Calculated properties

revPBE+D3(BJ) gives Mg3ZnO4 (P4/mmm) a volume of 10 Å³/atom.
GGA-PBE predicts that monoclinic Hf1 O8 Si3 (C2) (at the lattice parameters of GeSi3O8) has a calculated smallest direct gap of 5.286 eV.
PBE+D3(BJ) gives cubic lanthanum aluminium oxide (Pm-3m) (uniaxial [110] strain of -3%) a volume of 11 Å³/atom. In experiments on unstrained LaAlO3 (Pm-3m), the volume is 11.08 Å³/atom (diffraction).
PBE+D3(BJ) gives trigonal Hf2 S2 Se1 Te1 (P3m1) (at the lattice parameters of Mo2S2SeTe) a density of states within about 0.2 eV of the Fermi level of 0.698 states/eV per atom.